First-principles data

* Li2CO3 [C2/m]: DFT (r2SCAN) (remark: without LO-TO splitting) maximum zone-center phonon frequency (no LO-TO splitting) 1483 cm⁻¹ [measured: Li2CO3 (C2/c): highest zone-centre phonon = 1468 cm⁻¹ (powder, ATR infrared spectroscopy)]
* orthorhombic Ga2AlAs3 [Imm2, no. 44], uniaxial strain ε = +1.6% along [010]: HSE06@PBE calculated minimum direct band gap 1.498 eV
* monoclinic ordered Sn0.5Si0.5O2 [P2, no. 3], (100) in-plane biaxial strain of +1.6%: DFT (PBEsol) energy relative to the unstrained structure 0.975 meV/atom, ⟨σ∥⟩ (tension positive) 0.876 GPa
* rhombohedral Hf2ZrNbO8 [R3m, no. 160]: DFT (PBE) (remark: doubtful) DOS near EF (about ±0.4 eV) 0.330 states/eV per atom
* monoclinic Li2Ga2Se3S [Cm, no. 8]: PET-MAD-S 1.6 (machine-learned potential) volume per atom 22.4 A^3/atom
* hexagonal Cs2CO3 [P63/mcm, no. 193]: DFT (PBEsol) harmonic mean of the directional hole effective masses 1.861 m_e
* trigonal Bi2O3 [P-3m1, no. 164]: HSE06@PBE calculated minimum direct band gap 2.456 eV [measured: Bi2O3 (β, tetragonal, P-421c): band gap = 2.58 eV]
* rhombohedral SbCl3 [R-3, no. 148], under 1 GPa: r2SCAN+D3(BJ) a 7.042 Å, lattice parameter c 16.60 Å, density 3.188 g/cm3, average nearest-neighbor distance ⟨dNN⟩ 2.433 Å, average distance from the Sb site to its 3 nearest neighbors 2.433 Å [measured: SbCl3 (Pnma) at ambient pressure: density = 3.14 g/cm³ (288 to 298 K)]
* WPI, sheet, -3% biaxial strain in its plane: DFT (LDA) DOS near EF (about ±0.2 eV) 0.730 states/eV per atom, energy relative to the unstrained structure 24.28 meV/atom, avg. in-plane σ2D (tension > 0) -3.786 N/m
* W3Ni [Pm-3m]: MACE-MPA-0 (machine-learned potential) volume per atom 14.6 A^3/atom
* tetragonal ZnNiPCl [I-4m2, no. 119]: MACE-MPA-0 (machine-learned potential) lowest optical phonon frequency at Γ (imaginary shown as negative) 29.64 cm⁻¹
* monoclinic FePt3Ni2 [P2/m, no. 10]: EAM (force field) volume per atom 12.7 A^3/atom